First-principles data

PBEsol+SOC gives TaMoFe4 in P-3m1 (remark: doubtful) a density of states within about 0.4 eV of the Fermi level of 1.290 states/eV per atom, a largest spin moment on one atom of 1.074 μB and a largest orbital moment on one atom, in size of 0.055 μB.
PBEsol+DMFT gives substitutional germanium on the carbon site in KNiAu3C6N6 in P312 (on 1 of 12 sublattice sites) a largest lasting moment of a d shell in the paramagnet of 1.800 μB and a largest instantaneous moment of a d shell of 1.872 μB.
r2SCAN gives Al substituting for Ge in K2MnGeF6 in R-3 (1 in 4) (remark: doubtful) a net spin moment of the cell of 21 μB.
r2SCAN gives Hf substituting for Nb (site 1 of 2) in NbRh in P2/m (1 in 12) (remark: doubtful: the cells may differ in a second way, such as a distortion that only some of them made, so their differences needn't come from the stated change) a density of states within about 0.4 eV of the Fermi level of 0.785 states/eV per atom.
r2SCAN+D3(BJ) gives SbTeI (antimony telluroiodide) in C2/m a lattice constant a of 13.89 Å, a lattice constant b of 4.255 Å and a lattice constant c of 9.377 Å. Experiment gives it a = 13.698, b = 4.229, c = 9.191 Å (monoclinic, single crystal, single-crystal XRD, on the paper's own axes).
HSE06 gives the (010) double perovskite La2CoPtO6 surface (slab thickness = 8.7 Å) (remark: doubtful: it includes the strain energy of another functional's geometry) a surface energy of 1.35 J/m².
HSE06 gives substitutional manganese on the copper site in ordered CuAlS1.5Se0.5 in C2 (on 1 of 8 sublattice sites) (remark: doubtful: the cell isn't fully relaxed) a substitution energy of 0.92 eV.
r2SCAN gives orthorhombic cadmium diphosphide a volume of 23.3 Å³ per atom. Experimentally, it has a volume of 23.07 Å³/atom (diffraction).
r2SCAN+SOC predicts that the (100) BaAu2GaSi surface in P4/nmm (slab thickness = 4.5 Å) (remark: doubtful) has a density of states within about 0.2 eV of the Fermi level of 0.400 states/eV per atom.
PET-MAD-S 1.6 (machine-learned potential) gives La6In2GaGe in F222 (remark: doubtful: the cell and its end members may not have kept one structure) an energy of mixing from La3InGa and La3InGe in the Fmmm structure of 1.86 meV/atom.
PBEsol predicts that the (110) surface of NbRu2Fe in P4/mmm (6.6 Å film) has a mean distance to the nearest neighbour of 2.558 Å, a distance between the film's outermost nuclei of 4.453 Å and a shortest distance between two atoms of 2.464 Å.
HSEsol gives the (11-20) surface of ScTlGeCl6 in P312 (13.4 Å film) a calculated band gap of 4.41 eV.